Calculated properties

Au3Ge (I4/mcm), at 9 GPa; HSE06; density of states within about 0.4 eV of the Fermi level: 0.306 states/eV per atom
NpCo2 (R-3m); PBEsol; density of states within about 0.4 eV of the Fermi level: 2.068 states/eV per atom; largest spin moment on one atom: 2.026 μB [experiment: NpCo2 (Laves phase, Fd-3m): ordered moment = 0.5 μB (polycrystal, for Np, 5 K, field-induced ferromagnetic state above 25 kOe, neutron diffraction)]
ordered Sn0.5Ge0.5C5 (P3m1); r2SCAN; density of states within about 0.4 eV of the Fermi level: 0.128 states/eV per atom
Ti2Re2S7Te (Pm); r2SCAN+rVV10; density of states within about 0.4 eV of the Fermi level: 0.285 states/eV per atom
FeAl5 (P-62m), spins alternating (0001) planes; LDA; density of states within about 0.4 eV of the Fermi level: 0.493 states/eV per atom; largest spin moment on one atom: 0.000 μB
Mo6Co7 (R-3m); optB88-vdW; density of states within about 0.4 eV of the Fermi level: 1.327 states/eV per atom; spin polarisation near the Fermi level: -5.62 %; largest spin moment on one atom: 0.982 μB
Pd6CuAuIn2 (P-1), -1.6% biaxial strain in the (001) plane; PBEsol; density of states within about 0.4 eV of the Fermi level: 0.416 states/eV per atom; energy relative to the unstrained cell: 7.780 meV/atom; mean in-plane stress, positive in tension: -5.229 GPa
Ba2SrY3Ag3Al3 (Imm2); r2SCAN+SOC; density of states within about 0.4 eV of the Fermi level: 0.664 states/eV per atom
ZrMn6Ge6 (P6/mmm), spins parallel; PBEsol; density of states within about 0.4 eV of the Fermi level: 0.587 states/eV per atom; largest spin moment on one atom: 1.962 μB [experiment: ZrMn6Ge6 (P6/mmm): ordered moment = 2.06 μB (for Mn, 300 K, neutron powder diffraction)]
NbRu3O8 (C2/m), at 10 GPa; SCAN; density of states within about 0.4 eV of the Fermi level: 0.595 states/eV per atom
VTi5C6 (C2/m); LDA; density of states within about 0.4 eV of the Fermi level: 0.265 states/eV per atom
TaV2Rh3Ni6 (C2/m); HSE06; density of states within about 0.4 eV of the Fermi level: 0.427 states/eV per atom
Ba5Ga5Cd (P-6m2); PBEsol; density of states within about 0.4 eV of the Fermi level: 0.640 states/eV per atom
ordered Ta0.5Nb0.5W3 (P4/mmm); r2SCAN; density of states within about 0.4 eV of the Fermi level: 0.386 states/eV per atom
Bi4SiS4 (Cc); MVS; density of states within about 0.4 eV of the Fermi level: 0.304 states/eV per atom
Ge5Te6 (R-3m); MS-B86bl; density of states within about 0.4 eV of the Fermi level: 0.496 states/eV per atom
WV2MoSe8 (Cm), -0.8% biaxial strain in the (100) plane; r2SCAN+D3(BJ); density of states within about 0.4 eV of the Fermi level: 0.370 states/eV per atom; energy relative to the unstrained cell: 1.743 meV/atom; mean in-plane stress, positive in tension: -1.760 GPa
AlInBi4Se8 (P2/m), +1% uniaxial strain along [100]; r2SCAN-L; density of states within about 0.4 eV of the Fermi level: 0.373 states/eV per atom
Rh2MnIn (P4/mmm), spins parallel; HSE06; density of states within about 0.4 eV of the Fermi level: 0.212 states/eV per atom; spin polarisation near the Fermi level: 9.87 %; largest spin moment on one atom: 4.163 μB
BaSr2Co3O6 (C2); PBEsol; density of states within about 0.4 eV of the Fermi level: 0.563 states/eV per atom; spin polarisation near the Fermi level: -82.55 %; largest spin moment on one atom: 2.306 μB
PdRu6Sn4 (P3m1), at 3 GPa; PBEsol; density of states within about 0.4 eV of the Fermi level: 0.989 states/eV per atom; spin polarisation near the Fermi level: -3.92 %; largest spin moment on one atom: 0.413 μB
HfZrV2Se8 (P2/m), at 4 GPa; r2SCAN+D3(BJ); density of states within about 0.4 eV of the Fermi level: 0.392 states/eV per atom; spin polarisation near the Fermi level: 65.04 %; largest spin moment on one atom: 1.421 μB
Eu6FeCoC8 (P-1); r2SCAN; density of states within about 0.4 eV of the Fermi level: 1.766 states/eV per atom; spin polarisation near the Fermi level: 83.72 %; largest spin moment on one atom: 6.770 μB
paramelaconite (Cu4O3); r2SCAN; density of states within about 0.4 eV of the Fermi level: 0.173 states/eV per atom; spin polarisation near the Fermi level: -7.75 %; largest spin moment on one atom: 0.627 μB [experiment: ordered moment = 0.46 μB (single crystal, for Cu, single-crystal neutron diffraction)]
HfPtVS6 (P312); LDA; density of states within about 0.4 eV of the Fermi level: 0.414 states/eV per atom; spin polarisation near the Fermi level: 77.82 %; largest spin moment on one atom: 0.998 μB
In2BiSe (Imma); HSE06; density of states within about 0.4 eV of the Fermi level: 0.359 states/eV per atom
Co3PtN (P-4m2); PBEsol (remark: not the ground state); density of states within about 0.4 eV of the Fermi level: 1.648 states/eV per atom; largest spin moment on one atom: 1.057 μB; orbital moment of the most magnetic element: 0.033 μB; highest zone-centre vibration of the computed cell: 539.4 cm⁻¹
copper indium selenide (R-3m); vdW-DF-C09; density of states within about 0.4 eV of the Fermi level: 0.434 states/eV per atom
Hf6PtSn (P-3); r2SCAN-L; density of states within about 0.4 eV of the Fermi level: 0.842 states/eV per atom
CaCdCu4O6 (Pmm2), on the lattice of SrCaCu4O6; WC; density of states within about 0.4 eV of the Fermi level: 0.320 states/eV per atom
C16H4Cl4Bi4 (P-1); LDA; density of states within about 0.4 eV of the Fermi level: 0.073 states/eV per atom
BaTa4C6 (P4/mmm), +2% uniaxial strain along [110]; LDA; density of states within about 0.4 eV of the Fermi level: 0.535 states/eV per atom